Calculated properties

Crystal  Symmetry  Case  Theory  Remark  Result  experiment
CoIr  Pnma  -  r2SCAN  -  spin-spiral stabilization energy relative to the most stable collinear configuration 0.0 meV per magnetic atom; spin-spiral twist rate q 0 ° per nm; deviation from collinearity of the nearest mutually rotated spins in the spin spiral 0.00 °; share of the cost of twisting the spins removed by exchange frustration 70 %  -
VTe4  P4/mcc, #124  (211) face  r²SCAN+rVV10  perhaps lowered by a distortion  surface energy σ 0.38 J/m^2  -
BaSrCu2S3  P21, #4  -  the learned potential PET-MAD, at its own relaxed structure and not DFT's  -  mean atomic volume of the MLFF-optimized structure 22.69 A^3/atom; MLIP formation energy (MLIP-relaxed structures) -1.440 eV/atom; energy relative to competing phases from a machine-learning potential at its own optimized geometries 83 meV/atom  -
TaBeB  P63/mmc, #194  (11-24) face  r2SCAN  -  work function 4.53 eV  -
AgBiRuO4  P-1, #2  -  r²SCAN+rVV10  -  formation energy -0.99 eV/atom  -
MnCo2As  I-4m2, #119  (001) face  r2SCAN  -  work function 4.36 eV  -
Zn6FeRhO9  P63/mmc, #194  -  r²SCAN+U  -  bulk elastic modulus 169 GPa  -
TiMnGe2  Pbam, #55  -  r2SCAN  -  bulk elastic modulus 114 GPa  -
IrTa2O7  P1, #1  -  r²SCAN+rVV10  -  ρ 9.61 g cm⁻³; energy above the lowest-energy combination of other phases 103 meV/atom; cohesive energy (E_coh) 6.81 eV/atom  -
SrCoO2F  P21/m, #11  -  r²SCAN+U  -  volume 14.5 A^3/atom  -
Bi2CrS4  Pnma, #62  -  r²SCAN+rVV10  the magnetic order is undecided  maximum on-site magnetic moment 2.80 μB; magnetisation μ_0M 0.22 T; abs((N_↑ − N_↓)/(N_↑ + N_↓)) at E_F 38 %; energy by which FM order is favored over the best competing order 1 meV per magnetic atom  -
B5C36N5  Cm, #8  -  HSE06  -  calculated band-gap energy 0.00 eV  -
Pd3Pb2As  Cmc21, #36  -  r2SCAN  -  volume 20.1 A^3/atom  volume 19.69 Å³/atom (diffraction)
Ir2MnGa  P4/mmm  -  PBEsol  -  bulk elastic modulus 250 GPa  -
Be3N2  Pn-3m, #224  -  r2SCAN  -  ρ 2.75 g cm⁻³; cohesive energy (E_coh) 5.11 eV/atom  Be3N2 (cubic D5_3, Ia-3): density 2.73 g/cm³
Mn3Al4Si2  C2  -  PBEsol+DMFT at 600 K with a fixed double counting  -  magnetic-ion share of the DMFT DOS at the gap edge where that share is smaller (0 if gapless or if a wide band sets the gap) 0.00 %  -
BaTiP2  Cmme, #67  -  r2SCAN  -  formation energy -1.11 eV/atom  -
Be23Si3P14  Pm, #6  -  HSE06  -  calculated minimum direct band gap 0.68 eV  -
Ta2W3Mo2  R-3m, #166  -  r2SCAN  -  volume 16.3 A^3/atom  -
α-Se2Br2  -  -  HSE06  -  calculated band-gap energy 2.52 eV  -
orthorhombic perovskite BaPbO3  -  -  HSE06  -  calculated band-gap energy 0.50 eV  -
Y2Pd2O7  Fd-3m, #227  -  r2SCAN  -  r2SCAN-calculated ε_inf 7.91  -
NbAl2C3  P-3m1, #164  -  r²SCAN+rVV10  -  volume 11.2 A^3/atom  -
Ti3Nb2Mn5  R-3m  no spin  r2SCAN  -  volume 13.7 A^3/atom  -